Simulation summary

- tin(II) oxide in Pmn2₁, N dopant on an O site, sublattice concentration 1/16: revPBE+D3 (remark: doubtful) total magnetization of the cell 0.232 μB, largest single-site spin moment (m_max) 0.055 μB
- wurtzite mercury(II) telluride in P6₃mc, (101̄0) slab, 16.0 Å thin film: HSE06 theoretical energy band gap 0.8 eV [lab value: bulk HgTe (zincblende, F-43m): band gap 0.0 eV (298 K, zero-gap, direct)]
- Al5P3Sb2 in I-4m2, neutral P vacancy (site 1 of 2), 30-atom cell, from the pure elements: MACE-MPA-0 (machine-learned potential) E_form 3.6 eV
- titanium disulphide in P3̄m1, two-dimensional structure, 4 monolayers: LDA energy of cleavage 0.4 J/m^2
- CdZn₃Mg₂O₆ in Cm: r2SCAN volume per atom 13 Å³ per atom
- ferroelectric lithium metatantalate in R3c, Hg dopant on a Li site, sublattice concentration 1/8: PBE theoretical width of the largest electronic gap close to E_F 2.664 eV, theoretical energy gap between occupied and unoccupied states 0.235 eV [lab value: undoped LiTaO3 (R3c): band gap 4.53 eV (powder, diffuse reflectance)]
- gallium mononitride, thin (001)-oriented layer, thickness ≈ 8 Å: PBEsol theoretical energy band gap 0.3 eV
- ordered Sn₀.₂₅Ge₀.₅Si₀.₂₅O₂ in C2: mBJ hole eff. mass (directional harmonic avg.) 4.342 mₑ
- caesium chloride, thin (110)-oriented layer, thickness ≈ 14 Å: PBE0+D3(BJ)-ATM theoretical energy band gap 6.2 eV
- rock salt sodium bromide in Fm3̄m: LDA theoretical E_g (direct) 4.100 eV [lab value: band gap 7.5 eV (NaCl structure)]
- yttrium nickel borocarbide in I4/mmm, Au dopant on a Ni site, x_Au = 25%: PBEsol length of lattice vector a 3.561 Å, c-axis lattice parameter 10.66 Å, ⟨d⟩ from the doped site to its 4 NNs 2.266 Å, per-atom volume change ΔV/V_0 6.740 %
- AlZr₂HfC₄ in Pmmm, neutral antisite Zr on the Hf sublattice, supercell of 32 atoms: LDA density of states N(E) averaged over approximately E_F ± 0.4 eV 0.374 states/eV per atom
- SnZrBa₂O₆ in Fm3̄m: rigid-ion Morse (force field) Hill shear modulus 96.30 GPa, Young's modulus (Voigt–Reuss–Hill average) 242.0 GPa, second-order elastic constant C11 307.7 GPa, second-order elastic constant C12 94.43 GPa, second-order elastic constant C44 89.98 GPa, Poisson's ratio ν_H in the Hill approximation 0.256
- WNbS₄ in Cm, two-dimensional structure, 1-layer slab: PBE+D3(BJ) formation enthalpy -1.0 eV/atom
- zinc blende boron monophosphide, Zn dopant on a B site, sublattice concentration 1/27: PBEsol substitutional energy 2.9 eV
- 4H-CdI2 in P63mc, sheet, 2 layers: r2SCAN+D4 ionization energy 6.6 eV
- Sn₂InAu, thin (110)-oriented layer, approximately 7 Å thick, indexed in the ordered unit cell, with Cu on the outermost In sites: WC work function Φ 4.3 eV
- cesium monoxide in R3̄m, (112̄0) slab, 8.5 Å thin film: r2SCAN conduction band minimum below the vacuum level 1.1 eV [lab value: Cs2O (R-3m): electron affinity 0.6 eV (approximate)]
- rhombohedral BiI3 in R-3, sheet, 2 layers: vdW-DF ionization energy 6.5 eV [lab value: BiI3 (R-3): ionisation energy 6 eV (film, ultraviolet photoelectron spectroscopy)]
- SnPS₃ in R3̄, two-dimensional structure, 2 monolayers: PBEsol ionization energy 5.7 eV
- L12 Pd3Fe in Pm-3m: PBEsol magnetic moment 1.1 μB per atom [lab value: saturation moment per atom 1 μB (Cu3Au type, approximate value)]
- MoNaO₃ in R3̄c: PBEsol density of states N(E) averaged over approximately E_F ± 0.4 eV 0.214 states/eV per atom
- Ti₂CN in Pmmn, (010) slab, 8.5 Å thin film: PBEsol density of states N(E) averaged over approximately E_F ± 0.2 eV 0.212 states/eV per atom
- MgZn3O4 in Amm2, (010) surface, 7.8 Å film: AM05 ionization energy 5.3 eV
- Ga₃PtY in I4̄m2, Al dopant on a Ga site (5-fold site), sublattice concentration 1/15: PBEsol density of states N(E) averaged over approximately E_F ± 0.4 eV 0.389 states/eV per atom
- GaBSb₂ in R3m, (112̄0) slab, 8.0 Å thin film: LDA ionization energy 4.8 eV
- tetragonal InTe in I4/mcm, (100) surface, 12.9 Å film: HSEsol theoretical energy band gap 0.7 eV [lab value: bulk InTe (tetragonal TlSe-type, I4/mcm): band gap 0.4 eV (77 K, scanning tunnelling spectroscopy)]
- Sc3Cd in P63/mmc, (0001) surface, 15.6 Å film: PBE work function Φ 3.7 eV
- TeSe₅ in P1, P dopant on a Se site (site 1 of 5), sublattice concentration 1/25: PBE substitutional energy 0.6 eV
- monoclinic gallium monotelluride in C2/m, neutral Te vacancy (site 3 of 3), supercell of 36 atoms: r2SCAN theoretical width of the largest electronic gap close to E_F 0.779 eV, theoretical energy gap between occupied and unoccupied states 0.779 eV [lab value: undoped GaTe (layered, C2/m): band gap 1.8 eV (0 K)]
- KMnS2 in C2/c: PBE (remark: without LO-TO splitting) top zone-centre optical mode 455 cm^-1
- Si₄Ge₃C in Pm: PBE average distance between Ge and its 4 nearest neighbours 2.358 Å, average distance between C and its 4 nearest neighbours 2.112 Å